Computed values

## Ba2TiSnO6 (P4mm)
DFT (r2SCAN) results
formation energy from the elements: -2.9 eV/atom

## MoNb₂Os (Fm3̄m)
phonons alone in PBEsol, at 300 K results
300 K mean free path of conduction electrons: 17.9 nm

## Li₂S₄SiSr (I4̄2m)
hybrid DFT (HSE06) results
theoretical smallest direct gap: 3.78 eV
experiment: band gap 3.94 eV (powder, 295 K, diffuse reflectance)

## LiScTe₂ (I4₁/amd)
DFT (r2SCAN) results
formation energy from the elements: -1.3 eV/atom